We ran MS2 on vacancy-ordered double perovskite Cs2TeI6 and found that its volume is 46.5 Å³/atom.
When tetragonal Mn2BaSb2 (I4/mmm, No. 139) is calculated with rev-vdW-DF2, the volume is 26.3 Å³/atom.
When D022 Al3V is calculated with r²SCAN+D3, the volume is 14.2 Å³/atom.
When SiB6 (Pm-3m) is calculated with r²SCAN0, the volume is 9.9 Å³/atom. When SiB6 (Pm-3m) is measured, the volume is 10.06 Å³/atom (diffraction).
When Cr2GeC MAX phase (P63/mmc) is calculated with rev-vdW-DF2, the volume is 11.1 Å³/atom.
When gamma-TiAl (P4/mmm) is calculated with BLYP, the volume is 16.7 Å³/atom.
We ran vdW-DF-cx on diaoyudaoite (Al11NaO17) and found that its volume is 10.7 Å³/atom. When it is measured, the volume is 10.53 Å³/atom (diffraction).
We ran GGA-PBEsol on calcite-type FeBO3 (R-3c) and found that its volume is 8.8 Å³/atom. In experiments on it, the volume is 8.95 Å³/atom (diffraction).
When Ba2ZnV2O8 (P21/c) is calculated with LAK, the volume is 15.6 Å³/atom. When it is measured, the volume is 15.12 Å³/atom (diffraction).
We ran rev-vdW-DF2 on MgIn2S4 (Imma) and found that its volume is 22.4 Å³/atom. In the lab, MgIn2S4 (Fd-3m) shows a volume of 21.80 Å³/atom (diffraction).
We ran revPBE+D3 on zinc-blende MnS (remark: D3 may have made this false) and found that its volume is 19.1 Å³/atom. As measured, MnS (F-43m) has a volume of 21.95 Å³/atom (diffraction).
When tetragonal HgF (I4/mmm, No. 139) is calculated with GGA-PBE, the volume is 20.7 Å³/atom. Measurements on it find a volume of 18.25 Å³/atom (diffraction).
When monoclinic ErCl3 (C2/m, No. 12) is calculated with PBE+D3, the volume is 29.6 Å³/atom.
We ran RPBE on K2Hg(CN)4 (Fd-3m) and found that its volume is 26.9 Å³/atom. Experiment gives it a volume of 23.61 Å³/atom (diffraction).
When LiCu3TiS4 (P-43m) is calculated with GGA-PBEsol, the volume is 17.7 Å³/atom.
We ran SCAN on orthorhombic BeSiN2 (Pna21) and found that its volume is 8.3 Å³/atom. Experiment gives it a volume of 8.36 Å³/atom (diffraction).
We ran BEEF-vdW on HoRh2 (Fd-3m) and found that its volume is 17.9 Å³/atom. In experiments on HoRh2 (Fd-3m), the volume is 17.06 Å³/atom (diffraction).
We ran r²SCAN on monoclinic WCeO4Cl (Pc, No. 7) and found that its volume is 15.8 Å³/atom. Experimentally, it has a volume of 15.78 Å³/atom (298 K, diffraction).
When alpha-Bi2Mg3 (P-3m1, No. 164) is calculated with r²SCAN, the volume is 27.8 Å³/atom.
When spinel In2CdS4 is calculated with rev-vdW-DF2, the volume is 23.4 Å³/atom. In experiments on it, the volume is 22.48 Å³/atom (diffraction).
When monoclinic BiTl2P2S7 (C2/c, No. 15) is calculated with GGA-PBE, the volume is 28.3 Å³/atom. Experiment gives it a volume of 25.30 Å³/atom (175 K, diffraction).
We ran r²SCAN+D3 on Sn2Ta2O7 (Fd-3m) and found that its volume is 13.5 Å³/atom. When it is measured, the volume is 13.04 Å³/atom (diffraction).
We ran r²SCANh on spinel-type K2CdC4N4 and found that its volume is 24.2 Å³/atom. In experiments on it, the volume is 24.06 Å³/atom (diffraction).
We ran BLYP on orthorhombic VCsO3 (Pbcm, No. 57) (remark: it relaxed far from the starting structure) and found that its volume is 25.0 Å³/atom. Experimentally, it has a volume of 19.11 Å³/atom (diffraction).